DFT results

Within rVV10, Sn2SeCTe5 in P3m1 (remark: doubtful: the result may have an error that comes from the set-up or the analysis) is found to have an average Sn-site bond length (first coordination sphere) of 3.172 Å.

Within HSE06@PBE, AlB3N4 in No. 44 (at 4.5 GPa) is found to have a calculated minimum direct band gap of 4.644 eV.

Within GW (G₀W₀@PBEsol), Cu2InGaO4 in P-3m1 is found to have a calculated minimum direct band gap of 2.009 eV.

Within PBE+D3(BJ), magnesium antimonide in No. 224 is found to have a calculated E_gap of 0.35 eV. As measured, Mg3Sb2 (hexagonal, P-3m1) has a band gap of 0.82 eV.

Within DFT-PBEsol, a sheet of MoO2 (+4% biaxial strain in its plane) is found to have an average nearest-neighbor distance of 2.058 Å, a thickness between the outermost atoms of 2.382 Å, a distance from oxygen to the closest atom in its first coordination shell of 2.058 Å and a longest O bond length in the first coordination shell of 2.058 Å.

Within DFT-PBE, perovskite-type YRh3B in No. 221 is found to have a mass density of 9.155 g/cm^3, an average nearest-neighbor distance of 2.274 Å, a length of lattice vector a of 4.200 Å and a mean bond length between the Y site and its 12 nearest neighbours of 2.970 Å. When it is measured, a = 4.164 Å (diffraction).

In6Sb5N in No. 157 was studied in MACE-MPA-0 (machine-learned potential), where its formation energy equals -0.04 eV per atom.

ordered Ta0.5Nb0.5P in No. 44 (+0.5% uniaxial strain along [100]) was studied in DFT-PBE, where its average volume per atom equals 16.0 Å3/atom.

SnZnSi2O6 in C2/c (+1.5% biaxial strain in the (100) plane) was studied in DFT-r2SCAN, where its length of lattice vector a equals 10.77 Å, its length of lattice vector b equals 9.755 Å, its length of lattice vector c equals 5.522 Å, its mass density equals 4.118 g/cm^3, its average nearest-neighbor distance equals 1.710 Å and its distance from silicon to the closest atom in its first coordination shell equals 1.612 Å.

Tl2BiSbTe4 in No. 12 was studied in DFT-PBEsol, where its length of lattice vector a equals 15.57 Å, its length of lattice vector b equals 4.459 Å, its length of lattice vector c equals 7.725 Å, its mass density equals 7.850 g/cm^3, its average nearest-neighbor distance equals 3.142 Å and its interaxial angle β in the conventional cell equals 99.52 deg.

intermetallic NiCu2Al in No. 216 (at 6 GPa) was studied in PET-MAD-S 1.6 (machine-learned potential), where its wavenumber of the lowest-lying optical phonon at the Brillouin zone centre (negative if imaginary) equals 192.6 cm^-1.

Within rev-vdW-DF2, intermetallic Co4Al3Fe in No. 123 (+1% biaxial strain in the (100) plane) is found to have a total magnetic moment per atom of 0.66 μB/atom.